Computed values

Compound; Space group; System; Functional; Calculated band gap [eV]; observed
tetragonal CaSrZr2O6; I-42m, #121; at 4 GPa; DD-r2SCANH; 6.2; -
trigonal Al3P2As; P3m1, #156; at 2 GPa; B3PW91; 2.5; -
Mg2ZrTiN4; P2/m; -; r2SCAN meta-GGA; 0.9; -
In4Sb3PS4; Cm; on the lattice of In4As3PS4; HSE06 hybrid DFT; 0.0; -
KCu4S3; P4/mmm; +2% biaxial strain in the (001) plane; r2SCAN meta-GGA; 0.0; unstrained KCu4S3 (P4/mmm): band gap 0 eV (metallic, no gap)
magnesite (MgCO3); R-3c; -; PBE0@PBE; 8.0; -
monoclinic In2AlGa5P6Sb2; Pm, #6; -; HSE06 hybrid DFT; 0.4; -
chalcopyrite CuAlS2; I-42d; +1% biaxial strain in the (001) plane; LC-ωPBE; 7.9; unstrained CuAlS2 (chalcopyrite, I-42d): band gap 3.5 eV (298 K)
trigonal C6H10O3; P32, #145; -; rVV10; 4.4; -
monoclinic TaTi2Se6; C2/m, #12; -2.4% (001) biaxial strain; HSE06+D3(BJ); 0.0; -
Ba4PtNi; C2/m; -; HSE06 hybrid DFT; 0.0; -
tetragonal HfMoN2; P4/mmm, #123; lattice parameters set to TiMoN2 values; HSE06 hybrid DFT; 0.0; -
Nb4Ru5Cu; C2/m; -; r2SCAN+rVV10; 0.0; -
orthorhombic Ni5CoPd3Pt; Pmm2, #25; -; r2SCAN meta-GGA; 0.0; -
Hg3Zn5S6Se2; P3m1; -; M08-HX; 3.1; -
Y3ZrAs4; Cmmm; -; optB86b-vdW; 0.0; -
tetragonal PtRhNiAl3; P4mm, #99; under uniaxial strain of -2.4% in the [110] direction; HSE06 hybrid DFT; 0.0; -
SrB2S4; R-3; -; DFT (PBEsol); 2.8; -
D019 Fe3Ga; -; under uniaxial strain of +1% in the [0001] direction; DFT (PBEsol); 0.0; -
rhombohedral V3Ru4Zn; R-3m, #166; -; optB86b-vdW; 0.0; -
tetragonal Ti5MnRh4; P4/mmm, #123; -; HSE03; 0.0; -
orthorhombic CoNi3Si8; Cmmm, #65; +0.75% (010) biaxial strain; DFT (PBEsol); 0.0; -
hexagonal SbCl5; P63/mmc, #194; -; PBE0; 3.9; -
CdHg4Se3STe; C2221; -; PBEsol+D3(BJ); 0.0; -
tetragonal CdSn4S5; I4/mmm, #139; -; DFT-LDA; 0.0; -
orthorhombic Hf5ZrC2P2; Amm2, #38; +3% (100) biaxial strain; r2SCAN-L; 0.0; -
hexagonal MoVS2Se2; P-6m2, #187; -; HSE06+D3(BJ); 0.0; -
orthorhombic V5B6; Cmmm, #65; -; DFT-LDA; 0.0; -
TiSnSSe3; Cm; +1% biaxial strain in the (100) plane; HSE06+D3(BJ); 0.0; -
orthorhombic Cd8S3O2SeTe2; Pmm2, #25; -; WC; 0.0; -
Mg2Cd2SeTe3; Amm2; -; DFT (PBEsol); 1.1; -
tetragonal RhSn2; I4/mcm, #140; -; HSE06 hybrid DFT; 0.0; band gap 0 eV (C16, a metal, no gap)